{"formula": "BaCuSF", "sg": "P4/nmm, No. 129", "xc": "LAK", "formation energy [eV/atom]": -2.3}
{"formula": "chalcanthite (CuSO₄·5H₂O)", "xc": "r2SCAN meta-GGA", "spin moment of Cu [μB]": 0.76}
{"formula": "PbFCl-type LaOCl", "measured": "formation enthalpy -1014 kJ/mol, or -3.502 eV/atom (powder, average of published experimental values)", "xc": "PBE+D3", "formation energy [eV/atom]": -3.3}
{"formula": "KGaSnSe4", "sg": "I222", "xc": "DFT (PBEsol)", "lattice constant a [Å]": 6.410, "lattice constant b [Å]": 8.157, "lattice constant c [Å]": 8.147}
{"formula": "inverse spinel CuFe₂O₄", "sg": "Imma, No. 74", "xc": "r²SCANh", "computed least direct gap [eV]": 1.90}
{"formula": "chalcopyrite CuGaS₂", "measured": "band gap 2.5 eV (chalcopyrite, 298 K)", "xc": "r²SCAN+D4", "computed band gap [eV]": 1.3}
{"formula": "LiSrAl₃N₄", "sg": "P1̄, No. 2", "case": "geometry optimized with r2SCAN", "xc": "PBE0", "computed least direct gap [eV]": 5.12}
{"formula": "half-Heusler TiCoSb", "measured": "Young's modulus 196 GPa (half-Heusler, polycrystal, PEM)", "xc": "RPBE", "isotropic shear modulus [GPa]": 72.7, "isotropic Young's modulus [GPa]": 184, "isotropic Poisson's ratio": 0.268, "elastic constant C11 [GPa]": 245, "elastic constant C12 [GPa]": 76.0, "elastic constant C13 [GPa]": 76.0}
{"formula": "Th₂Se₅", "sg": "Pbcn, No. 60", "measured": "volume 24.07 Å³/atom (diffraction)", "xc": "DFT (PBE)", "volume [Å³/atom]": 25}
{"formula": "CeRhIn₅", "sg": "P4/mmm, No. 123", "measured": "C11 146.7 GPa (tetragonal HoCoGa5 type, single crystal, 300 K, resonant ultrasound spectroscopy), C12 45.8 GPa (tetragonal HoCoGa5 type, single crystal, 300 K, resonant ultrasound spectroscopy), C13 54 GPa (tetragonal HoCoGa5 type, single crystal, 300 K, resonant ultrasound spectroscopy)", "xc": "vdW-DF2", "isotropic shear modulus [GPa]": 24.9, "isotropic Young's modulus [GPa]": 63.3, "isotropic Poisson's ratio": 0.269, "elastic constant C11 [GPa]": 82.6, "elastic constant C12 [GPa]": 23.6, "elastic constant C13 [GPa]": 30.9}
{"formula": "B₄C", "sg": "Cm, No. 8", "measured": "B4C (R-3m): longitudinal speed of sound 14040 m/s (ceramic, ultrasonic), transverse speed of sound 8.78 km/s (ceramic, 298 K, hot-pressed, 97% purity, about 99% dense, unstressed, ultrasonic pulse-echo); B4C (rhombohedral, R-3m): Debye temperature 1300 K", "xc": "PBE+D3", "longitudinal speed of sound [km/s]": 14.1, "transverse speed of sound [km/s]": 8.86, "Debye temperature [K]": 1502}
{"formula": "Cr5Si3", "sg": "I4/mcm", "measured": "volume 12.18 Å³/atom (diffraction)", "xc": "B3LYP", "volume [Å³/atom]": 14}
{"formula": "rhombohedral Sb", "sg": "R3̄m, No. 166", "measured": "a = 4.308, c = 11.274 Å (diffraction)", "xc": "BLYP", "remark": "it relaxed far from the starting structure", "lattice constant a [Å]": 4.255, "lattice constant c [Å]": 31.653}
{"formula": "Cu₃SbSe₃", "sg": "Pnma, No. 62", "measured": "formation enthalpy -164 kJ/mol, or -0.2428 eV/atom (powder, 298 K, EMF)", "xc": "DFT (PBE)", "formation energy [eV/atom]": -0.1}
{"formula": "CeWO₄Cl", "sg": "Pc, No. 7", "xc": "HSE06 hybrid DFT", "spin moment of Ce [μB]": 0.95}
{"formula": "BiSeI", "sg": "Pnma, No. 62", "measured": "formation enthalpy -102.7 kJ/mol, or -0.3548 eV/atom (powder, 298 K, EMF of concentration cells)", "xc": "DFT (PBEsol)", "formation energy [eV/atom]": -0.4}
{"formula": "B2 LaMg", "sg": "Pm-3m", "measured": "volume 31.29 Å³/atom (diffraction)", "xc": "MS2", "volume [Å³/atom]": 30}
{"formula": "scheelite-type SrMoO4", "sg": "I41/a", "xc": "PBE+D3", "highest phonon at Γ with LO-TO splitting [cm⁻¹]": 893}
{"formula": "monoclinic WO₂", "sg": "P2₁/c, No. 14", "measured": "a = 4.86, c = 2.77 Å (distorted rutile, rutile-type subcell of distorted structure, on the paper's own axes)", "xc": "r²SCAN+U", "lattice constant a [Å]": 5.622, "lattice constant b [Å]": 4.896, "lattice constant c [Å]": 5.686, "cell angle β [degrees]": 118.90}
{"formula": "Bi₂Ge₃O₉", "sg": "P6₃/m, No. 176", "xc": "B3LYP", "elastic constant C33 [GPa]": 56.8, "elastic constant C44 [GPa]": 24.0, "elastic constant C66 [GPa]": 40.6}
{"formula": "CoTa₂O₆", "sg": "P4₂/mnm, No. 136", "case": "DFT+U geometry obtained with the r2SCAN functional", "xc": "HSE06 hybrid DFT", "remark": "on the structure from r²SCAN+U, of the electrons alone, at long wavelengths", "refractive index": 2.19, "birefringence": 0.0802}
{"formula": "BiCdO₂Cl", "sg": "P2₁/m, No. 11", "measured": "a = 7.588, b = 4.14, c = 6.059 Å (293 K, powder X-ray diffraction, on the paper's own axes)", "xc": "r2SCAN meta-GGA", "lattice constant a [Å]": 6.120, "lattice constant b [Å]": 4.159, "lattice constant c [Å]": 7.609, "cell angle β [degrees]": 100.68}
{"formula": "Ni₂SiO₄ spinel", "measured": "Ni2SiO4 (Pnma): ordered moment 2.08 μB (for Ni, 2 K, neutron powder diffraction)", "xc": "revPBE", "spin moment of Ni [μB]": 1.57}
{"formula": "BaSn₅", "sg": "P6/mmm, No. 191", "measured": "Debye temperature 182 K (roughly, from the low-temperature heat capacity, on a single crystal)", "xc": "vdW-DF-cx", "longitudinal speed of sound [km/s]": 3.10, "transverse speed of sound [km/s]": 1.64, "Debye temperature [K]": 175}
{"formula": "A15-type V₃Ge", "measured": "band gap 0 eV (A15, a metal, no gap)", "xc": "B3LYP", "computed band gap [eV]": 0.0}
{"formula": "CeNiC₂", "sg": "Amm2, No. 38", "xc": "PBE+D3", "formation energy [eV/atom]": -0.2}
{"formula": "ZrNiSn half-Heusler", "case": "geometry optimized with r2SCAN", "measured": "band gap 0.46 eV (activation of high-temperature resistivity)", "xc": "r²SCAN0", "computed band gap [eV]": 1.3}
{"formula": "K₄Nb₆O₁₇", "sg": "Pna2₁, No. 33", "measured": "band gap 3.3 eV (approximate value)", "xc": "PBE0", "computed least direct gap [eV]": 5.15}
{"formula": "Fe₂(SeO₃)₃", "sg": "P6₃/m, No. 176", "measured": "a = 7.872, c = 7.326 Å (single crystal, single-crystal X-ray diffraction)", "xc": "PBE0", "lattice constant a [Å]": 8.038, "lattice constant c [Å]": 7.369}
{"formula": "LaIn₃", "sg": "Pm3̄m, No. 221", "measured": "formation enthalpy -209 kJ/mol (AuCu3 type, 298 K, calorimetry)", "xc": "r2SCAN meta-GGA", "formation energy [eV/atom]": -0.6}
{"formula": "ThSi2-type BaGe₂", "measured": "volume 27.93 Å³/atom (diffraction)", "xc": "B3LYP", "volume [Å³/atom]": 30}
{"formula": "gaspéite (NiCO₃)", "xc": "BLYP", "remark": "in its own antiferromagnetic order", "magnetic moment [μB/atom]": 0.0}